Formula & Symmetry & System & Functional & Remark & V/N [Å³ per atom] & observed \\
\hline
tetragonal Y₆Ru₄ZnCd & P4/mmm & [001] axis strained uniaxially by -2.25% & r2SCAN & - & 21.0 & - \\
trigonal Ba₃P₂O₂Se₆ & P-3m1 & - & r2SCAN & - & 28.1 & - \\
hexagonal U₂Ta & P6/mmm & - & r2SCAN & - & 19.1 & - \\
orthorhombic SnS & Imm2 & [001] axis strained uniaxially by -2% & vdW-DF3-opt1 & - & 24.1 & unstrained SnS (Pnma): volume = 24.19 Å³/atom (diffraction) \\
HfTiCu & P4/nmm & +0.75% biaxial strain in the (110) plane & PET-MAD-S 1.6 (machine-learned potential) & - & 16.9 & - \\
monoclinic FeSO₄ & C2/c & - & SevenNet-0 (machine-learned potential) & - & 14.9 & FeSO4 (Pnma): volume = 11.81 Å³/atom (293 K, diffraction) \\
cubic NbRuCu₄ & F-43m & - & r2SCAN & - & 12.6 & - \\
cubic CsH & Pm-3m & +3% (111) biaxial strain & r2SCAN & - & 28.8 & unstrained CsH (Fm-3m): volume = 32.40 Å³/atom (diffraction) \\
ScPd3B & Pm-3m & - & PBEsol+U & - & 14.5 & - \\
Lu2ZnNi2 & Immm & - & PET-OMat-S (machine-learned potential) & - & 17.5 & - \\
orthorhombic AlGaB₄ & Fddd & - & SevenNet-l3i5 (machine-learned potential) & - & 9.0 & - \\
rhombohedral GdAgS₂ & R-3m & - & MACE-MPA-0 (machine-learned potential) & - & 22.0 & GdAgS2 (P21): volume = 22.65 Å³/atom (diffraction) \\
hexagonal Nb₂NiAl₃ & P6₃/mmc & - & PBEsol & - & 14.6 & - \\
cubic Fe₃As & Pm-3n & - & revTPSS & - & 11.8 & - \\
Z phase (TaCrN) & - & - & LAK & - & 11.4 & - \\
trigonal Hf₂TaZrS₈ & P3m1 & - & vdW-DF2 & - & 23.8 & - \\
Ag & Fm-3m & -1.5% biaxial strain in the (110) plane & EAM (force field) & - & 16.8 & unstrained Ag (Fm-3m): volume = 17.06 Å³/atom (diffraction) \\
tetragonal Ta₂NbGe₂ & P4/mbm & - & r2SCAN & - & 16.6 & - \\
orthorhombic SrCa₂MoN₄ & Pmn2₁ & under 2 GPa & N12 & - & 16.6 & - \\
orthorhombic Cr₃B₄ & Immm & under 8 GPa & PET-OMat-S (machine-learned potential) & - & 7.8 & Cr3B4 (Immm) at ambient pressure: volume = 8.20 Å³/atom (diffraction) \\
chalcopyrite CuGaS₂ & - & - & PBEsol & - & 18.6 & volume = 18.72 Å³/atom (diffraction) \\
rhombohedral WMoO₆ & R3m & - & PBEsol & - & 14.0 & - \\
trigonal Fe₂Pt & P-3m1 & - & EAM (force field) & - & 11.8 & - \\
tetragonal MgCdZnPbS₄ & I-4 & - & PET-OMAD-S (machine-learned potential) & - & 24.6 & - \\
Mn2O3 & R-3 & -3% biaxial strain in the (0001) plane & PBEsol & - & 9.1 & unstrained Mn2O3 (R-3): volume = 9.87 Å³/atom (diffraction) \\
B2 MgLa & Pm-3m & - & LDA & - & 28.8 & volume = 31.05 Å³/atom (diffraction) \\
AuCl3 & P21/c & at 8 GPa & rev-vdW-DF2 & - & 20.0 & AuCl3 (P21/c) at ambient pressure: volume = 26.81 Å³/atom (diffraction) \\
tetragonal Fe₃Zn & I4/mmm & - & MACE-MPA-0 (machine-learned potential) & doubtful: it relaxed to a cell whose proportions differ from the given one's by over 8% & 12.2 & - \\
tetragonal CaCoNiGe₂ & I-4m2 & -1% (001) biaxial strain & PBEsol & - & 15.7 & - \\
CaCoGe & P4/nmm & at 6 GPa & HSE06 & - & 17.3 & - \\
hexagonal K₂Au & P6/mmm & - & AM05 & - & 31.3 & - \\
trigonal PbMoF₆ & P312 & [0001] axis strained uniaxially by -1.5% & PBEsol & - & 16.9 & - \\